Simulation summary

Formula; Space group; Functional; Remark; Result; lab value
CoRhF6; P-1; r2SCAN+U and HSE06; -; "electronic contribution to the dielectric constant 3.76; ε_ion 2.19; real part of the refractive index 1.94; optical birefringence 0.421; sub-bandgap reflectance 0.102; electronic polarizability volume 11.1 Å³ per formula unit"; -
Ag(O2)F; C222_1; DFT-HSE06; -; "electronic contribution to the dielectric constant 3.57; real part of the refractive index 1.89; optical birefringence 0.423; sub-bandgap reflectance 0.095; electronic polarizability volume 6.36 Å³ per formula unit"; -
CdAsP; I212121; DFT-r2SCAN; -; "electronic contribution to the dielectric constant 11.0; ε_ion 4.57; real part of the refractive index 3.32; optical birefringence 0.425; sub-bandgap reflectance 0.288; electronic polarizability volume 13.2 Å³ per formula unit"; -
GdPdBi; F-43m; DFT-HSE06; -; "electronic contribution to the dielectric constant 18.9; real part of the refractive index 4.35; optical birefringence 0.000; sub-bandgap reflectance 0.392; electronic polarizability volume 15.3 Å³ per formula unit"; -
SrSn2Se3; Immm; DFT-HSE06; -; "electronic contribution to the dielectric constant 14.2; real part of the refractive index 3.77; optical birefringence 0.979; sub-bandgap reflectance 0.337; electronic polarizability volume 33.0 Å³ per formula unit"; -
CuMg2O3; C2/m; DFT-HSE06; -; "electronic contribution to the dielectric constant 3.86; real part of the refractive index 1.97; optical birefringence 0.267; sub-bandgap reflectance 0.106; electronic polarizability volume 6.61 Å³ per formula unit"; -
NaCrF4; P2_1/c; r2SCAN+U and HSE06; -; "electronic contribution to the dielectric constant 2.17; ε_ion 3.30; real part of the refractive index 1.47; optical birefringence 0.018; sub-bandgap reflectance 0.037; electronic polarizability volume 4.98 Å³ per formula unit"; -
barium gallate; Ama2; DFT-HSE06; -; "electronic contribution to the dielectric constant 3.08; real part of the refractive index 1.75; optical birefringence 0.023; sub-bandgap reflectance 0.075; electronic polarizability volume 10.8 Å³ per formula unit"; -
Y4CuO7; C2/m; DFT-HSE06; -; "electronic contribution to the dielectric constant 4.21; real part of the refractive index 2.05; optical birefringence 0.195; sub-bandgap reflectance 0.119; electronic polarizability volume 19.1 Å³ per formula unit"; -
SrAg2(CO3)2; P-3; DFT-HSE06; -; "electronic contribution to the dielectric constant 2.88; real part of the refractive index 1.70; optical birefringence 0.143; sub-bandgap reflectance 0.067; electronic polarizability volume 14.0 Å³ per formula unit"; -
Sr2CaBiN; P4/mmm; r2SCAN and r2SCAN+rVV10; -; "electronic contribution to the dielectric constant 9.88; ε_ion 18.4; real part of the refractive index 3.14; optical birefringence 0.215; sub-bandgap reflectance 0.268; electronic polarizability volume 23.6 Å³ per formula unit"; -
SbS2; C2/m; r2SCAN and r2SCAN+rVV10; -; "electronic contribution to the dielectric constant 10.7; real part of the refractive index 3.27; optical birefringence 0.936; sub-bandgap reflectance 0.282; electronic polarizability volume 13.1 Å³ per formula unit; wavenumber of the highest-lying longitudinal polar phonon 344 cm⁻¹"; -
NaMnFe2(PO4)3; C2/c; r2SCAN+U and HSE06; -; "electronic contribution to the dielectric constant 3.26; ε_ion 6.77; real part of the refractive index 1.81; optical birefringence 0.073; sub-bandgap reflectance 0.083; electronic polarizability volume 22.6 Å³ per formula unit"; refractive index 1.782 (alluaudite, at 589 nm, least principal value, natural sample, Fe/Mn = 2.29)
WMoO6; R3m; DFT-r2SCAN; has imaginary modes; "electronic contribution to the dielectric constant 5.17; real part of the refractive index 2.27; optical birefringence 0.213; sub-bandgap reflectance 0.151; electronic polarizability volume 15.6 Å³ per formula unit; wavenumber of the highest-lying longitudinal polar phonon 1062 cm⁻¹"; -
hexagonal La2O2S; P-3m1; DFT-HSE06; -; "electronic contribution to the dielectric constant 4.60; real part of the refractive index 2.14; optical birefringence 0.014; sub-bandgap reflectance 0.132; electronic polarizability volume 12.9 Å³ per formula unit"; electronic permittivity 4.67, refractive index 2.21
MgV3O7; Pnma; DFT-HSE06; -; "electronic contribution to the dielectric constant 3.65; real part of the refractive index 1.91; optical birefringence 0.064; sub-bandgap reflectance 0.098; electronic polarizability volume 14.7 Å³ per formula unit"; -
Na2TiGeO5; P4/nmm; DFT-r2SCAN; -; "electronic contribution to the dielectric constant 3.16; ε_ion 7.52; real part of the refractive index 1.78; optical birefringence 0.155; sub-bandgap reflectance 0.078; electronic polarizability volume 11.3 Å³ per formula unit"; -
InGaSeS; P-3m1; r2SCAN and r2SCAN+rVV10; -; "electronic contribution to the dielectric constant 6.52; ε_ion 2.29; real part of the refractive index 2.55; optical birefringence 0.241; sub-bandgap reflectance 0.191; electronic polarizability volume 15.8 Å³ per formula unit"; -
Y4N2Se2S; C2/m; DFT-r2SCAN; -; "electronic contribution to the dielectric constant 6.18; ε_ion 8.47; real part of the refractive index 2.49; optical birefringence 0.101; sub-bandgap reflectance 0.182; electronic polarizability volume 30.3 Å³ per formula unit"; -
Tl6SI4; P4/mnc; DFT-HSE06; -; "electronic contribution to the dielectric constant 6.49; real part of the refractive index 2.55; optical birefringence 0.071; sub-bandgap reflectance 0.190; electronic polarizability volume 61.9 Å³ per formula unit"; -
Sn3W(PO4)6; R3; DFT-HSE06; -; "electronic contribution to the dielectric constant 2.82; real part of the refractive index 1.68; optical birefringence 0.013; sub-bandgap reflectance 0.064; electronic polarizability volume 42.3 Å³ per formula unit"; -
dialuminum trisulfide; Cmc2_1; DFT-HSE06; -; "electronic contribution to the dielectric constant 4.98; real part of the refractive index 2.23; optical birefringence 0.244; sub-bandgap reflectance 0.145; electronic polarizability volume 13.3 Å³ per formula unit"; -
SrZnF4; Cmc2_1; DFT-HSE06; -; "electronic contribution to the dielectric constant 2.20; real part of the refractive index 1.48; optical birefringence 0.025; sub-bandgap reflectance 0.038; electronic polarizability volume 5.61 Å³ per formula unit"; SrZnF4 (I41/a): refractive index 1.455 (at 589 nm, mean index of uniaxial crystal)
Ba2SiTe2Se2; P2_1/m; DFT-HSE06; -; "electronic contribution to the dielectric constant 5.70; real part of the refractive index 2.39; optical birefringence 0.077; sub-bandgap reflectance 0.168; electronic polarizability volume 33.9 Å³ per formula unit"; -